How well do first-principles methods describe C7H9FN2O2 (P-1)?

### Volume
| source | value | notes |
|---|---|---|
| r²SCAN+rVV10 | 8.75 Å³/atom | calculated |
| expt. | 9.72 Å³/atom | 296 K, diffraction |